Within SevenNet-l3i5 (machine-learned potential), rhombohedral Zn2Hg2STe3 in R3m is found to have a volume per atom of 30.5 Å³/atom.
Within HSE06, Rb3PoF in Pm-3m is found to have a volume per atom of 35.6 Å³/atom.
Within LDA, orthorhombic Pb2HgSSe2 in Cmc21 is found to have a volume per atom of 26.1 Å³/atom.
tetragonal Sr4Mg5La in P4/mmm was studied in MACE-MPA-0 (machine-learned potential), where its volume per atom equals 35.3 Å³/atom.
Within PBEsol, hexagonal BaSrO2 in P-6m2 (under uniaxial strain of -2% in the [11-20] direction) is found to have a volume per atom of 18.1 Å³/atom.
triclinic ZnGa2S2TeSe in P1 was studied in PBEsol, where its volume per atom equals 23.7 Å³/atom.
rhombohedral Sr2AuAl in R3m was studied in r2SCAN, where its volume per atom equals 36.0 Å³/atom.
Within optB86b-vdW, tetragonal tantalum digermanide in P4/nmm is found to have a volume per atom of 17.2 Å³/atom. Experiment gives TaGe2 (P6222) a volume of 15.79 Å³/atom (diffraction).
rhombohedral CrB3 in R-3m was studied in rMS-RPBEl, where its volume per atom equals 7.5 Å³/atom.
Within PBEsol, tetragonal Mg4Sc6HfZr in I4/mmm (under biaxial strain of +1% in the (001) plane) is found to have a volume per atom of 22.9 Å³/atom.
monoclinic FeTa2TeS5 in Cm was studied in rVV10, where its volume per atom equals 21.0 Å³/atom.
Within PET-MAD-S 1.6 (machine-learned potential), orthorhombic Na2TlInCl4 in Imma is found to have a volume per atom of 27.3 Å³/atom.
Within rMS-RPBEl, tetragonal FeCoNi4Zn2C2 in I4/mmm is found to have a volume per atom of 10.4 Å³/atom.
Within MACE-MPA-0 (machine-learned potential), tetragonal EuPdRuGe2 in I-4m2 is found to have a volume per atom of 19.1 Å³/atom.
Within r2SCAN+rVV10, rhombohedral Bi2Sb2Se3Te3 in R3m is found to have a volume per atom of 31.0 Å³/atom.
Within PET-OMat-S (machine-learned potential), In2Al2PSb3 in P-4m2 is found to have a volume per atom of 30.7 Å³/atom.
montroydite (mercuric oxide) was studied in r2SCAN+D3(BJ), where its volume per atom equals 16.2 Å³/atom. Experiment gives it a volume of 16.07 Å³/atom (diffraction).
Within TM, rhombohedral magnesium germanium nitride in R-3m (under uniaxial strain of +0.5% in the [1-100] direction) is found to have a volume per atom of 9.5 Å³/atom.
TbPt2Si2 in I4/mmm was studied in MACE-MPA-0 (machine-learned potential), where its volume per atom equals 17.2 Å³/atom.
Within MACE-MPA-0 (machine-learned potential), tetragonal CoNiP in P4/nmm (under biaxial strain of -1.5% in the (100) plane) is found to have a volume per atom of 10.7 Å³/atom.
Hf3Sn in Pm-3n was studied in HSE06, where its volume per atom equals 21.8 Å³/atom.
Within r2SCAN, monoclinic Ga2Al3O8 in C2/m (under uniaxial strain of -1% in the [100] direction) is found to have a volume per atom of 9.7 Å³/atom.
Within MS-PBEl, Co2PdGeSi2 in P4/mmm is found to have a volume per atom of 12.2 Å³/atom.
Within SOGGA, tetragonal Sr2CaPBi in P4/mmm is found to have a volume per atom of 34.7 Å³/atom.
Within SevenNet-0 (machine-learned potential), hexagonal Zr4HfSiN2 in P-6m2 is found to have a volume per atom of 17.1 Å³/atom.
Within MACE-MPA-0 (machine-learned potential), monoclinic ZnCdHg3S2Te3 in Pm (under biaxial strain of -1% in the (001) plane) is found to have a volume per atom of 30.9 Å³/atom.
Within HSE06, tetragonal Sr2Pd4ZnSi3 in P-4m2 is found to have a volume per atom of 18.8 Å³/atom.
cubic chromium trihydride in Pm-3m was studied in PBEsol, where its volume per atom equals 5.0 Å³/atom.
rhombohedral HfSc3Zn2Al6 in R3m was studied in PET-OMat-S (machine-learned potential), where its volume per atom equals 17.6 Å³/atom.
hexagonal YRu3Si2 in P6/mmm (under biaxial strain of -2% in the (10-10) plane) was studied in PET-MAD-S 1.6 (machine-learned potential), where its volume per atom equals 15.5 Å³/atom.
orthorhombic BeAsP in Pna21 was studied in r2SCAN, where its volume per atom equals 18.0 Å³/atom.
Within PBEsol, rhombohedral Sn5STe4 in R-3m (pressurized to 4 GPa) is found to have a volume per atom of 27.4 Å³/atom.